* Nb1 S6 Se2 V3 in Pmm2, orthorhombic: r2SCAN+rVV10 volume 19 Å³/atom
* Ir1 Rh5 V6 in C2/m, monoclinic: r²SCAN volume 14 Å³/atom
* As4 Ni3 Pd1 Ti1 Zr2 in Pm, monoclinic: r²SCAN volume 16 Å³/atom
* La3 Mg2 in I4/mmm, tetragonal: r²SCAN volume 33 Å³/atom
* Cr1 Ga2 N2 V3 in P3m1, trigonal: r²SCAN volume 12 Å³/atom
* Ba3 Bi2 O9 Y1 in P-3m1, trigonal: r²SCAN volume 16 Å³/atom
* hcp europium: r²SCAN volume 43 Å³/atom [lab value: Eu (Im-3m): volume 47.13 Å³/atom (5 K, diffraction)]
* Ag2SnAsSe4 in P1: r²SCAN volume 23 Å³/atom
* Mg6 Sn6 Sr1 in Immm, orthorhombic: r²SCAN volume 25 Å³/atom
* Gd10C4Cl17 in P-1: r2SCAN+rVV10 volume 25 Å³/atom
* In1 Pd6 Ta1 in P4/mmm, tetragonal: r²SCAN volume 16 Å³/atom
* Au3 Ga1 La2 in Imm2, orthorhombic: r²SCAN volume 25 Å³/atom